According to HSE06, rhombohedral BaScF6 (R-3m) has a calculated electronic band gap of 0.00 eV.
At the r2SCAN+U level, triclinic Zn2Mn(PO4)2 (P-1) shows a second-order elastic constant C45 of -11.0 GPa, a second-order elastic constant C46 of 4.4 GPa and a second-order elastic constant C56 of 1.8 GPa.
According to r2SCAN+rVV10, Ba2MnSe3 (Cmcm) has a volume per atom of 32.2 Å3/atom. Measurements on Ba2MnSe3 (Pnma) find a volume of 30.18 Å³/atom (diffraction).
At the r2SCAN+U level, BaNiRu2O8 (C2/m) shows an electron density-of-states effective mass of 3.7 m_0, a conduction band effective density of states N_c at 300 K of 1.8e+20 cm⁻³, a ΔE to next CB (same spin) of 0.06 eV, a hole eff. mass of 6.8 m_0, a hole density-of-states effective mass of 6.1 m_0 and an effective density of states for holes at T = 300 K of 3.8e+20 cm⁻³.
At the r²SCAN level, tetragonal VWPt14 (P4/mmm) shows a density of states at the Fermi level with spin-orbit coupling of 0.96 per eV per atom and an atomisation energy per atom including spin-orbit effects of 5.50 eV/atom.
According to r2SCAN+U, orthorhombic MgMnGeO4 (Imma) has a net magnetic moment μ of 0.00 μB/atom.
At the r²SCAN level, tetragonal ZrCuAu (I4mm) shows an interband part of Im ε(ω) at a photon energy of 0.5 eV of 31, an interband part of Im ε(ω) at a photon energy of 0.75 eV of 29, an interband part of Im ε(ω) at a photon energy of 1 eV of 33, an interband part of Im ε(ω) at a photon energy of 1.25 eV of 25, an interband part of Im ε(ω) at a photon energy of 1.5 eV of 22 and an interband part of Im ε(ω) at a photon energy of 2 eV of 25.
According to r2SCAN+rVV10, Tl4OBrCl (P21/m) has a volume per atom of 29.3 Å3/atom.